Simulation summary

Compound  Space group  Case  Method  Remark  Result  experiment
SnInTe₂  P4/mmm, No. 123  (001) biaxial strain, ε = -1%  LDA  -  lowest q = 0 optical phonon frequency ν_opt (minus sign if imaginary) 37.04 cm-1  -
NiPtFeMn  Pmmm, No. 47  -2.4% equibiaxial strain in (001), other strain components zero  GGA-PBEsol  -  density of electronic states g(E) within roughly 0.4 eV on either side of the Fermi level 0.933 states/eV per atom; highest spin moment of any atom 2.921 μB; avg. in-plane stress (+ = tension) -11.95 GPa  -
AgIn  Imma  -  GGA-PBEsol  doubtful  lattice parameter c 11.05 Å  -
VTaNa₂O₆  Fm-3m, No. 225  pressurized to 12 GPa  GGA-PBEsol  without LO-TO splitting  highest-frequency Γ mode without LO–TO splitting 1021 cm-1  -
PbBi2HfO6  R32  at 6 GPa  WC  -  me* 2.67 m_0  -
HfZrO4  C2/m  -  GGA-PBE  -  atomic volume 14.5 Å³ per atom  -
B2 AgSc  -  -  WC  -  density of electronic states g(E) within roughly 0.2 eV on either side of the Fermi level 0.831 states/eV per atom; avg. Fermi velocity vF 4.469 10⁵ m/s  -
TiNb3Mo2C3  P3m1  -  GGA-PBEsol  doubtful: it includes the strain energy of another functional's geometry  E_form -0.46 eV/atom  -
Sn₂Si₃GeSb₈  Pm, No. 6  -  HSE03  -  theoretical band gap 0.00 eV  -
SnSi3O8  C2  at 10 GPa  GGA-PBE  -  longest O–X distance (X = first-shell neighbor) 1.644 Å; change in cell volume -28.60 %  -
CuO  P6₃mc, No. 186  -  GGA-PBEsol  without LO-TO splitting  highest-frequency Γ mode without LO–TO splitting 512 cm-1  CuO (monoclinic tenorite, C2/c): highest zone-centre phonon 633.5 cm⁻¹ (powder, in situ Raman)
Ni₃Rb₂S₄  Fmmm, No. 69  uniaxial strain ∥ [010]: -1.5%  PET-OMat-S+D3(BJ) (machine-learned potential)  -  atomic volume 21.2 Å³ per atom  -
SiTa  P6₃/mmc, No. 194  -  optB86b-vdW  -  atomic volume 15.9 Å³ per atom  -
Zn₅MgS₆  Cm, No. 8  +3% [001] uniaxial strain, lateral dimensions fixed  HSE06@PBE  -  theoretical band gap 3.12 eV  -
VBiC₂  R3m, No. 160  -  MACE-MPA-0+D3(BJ) (machine-learned potential)  -  C11 151.4 GPa; C12 89.36 GPa; C13 74.83 GPa; C33 143.1 GPa; C44 -16.55 GPa  -
ZrTi3Si4  P21/m  -  SevenNet-l3i5 (machine-learned potential)  -  E_form -0.80 eV/atom  -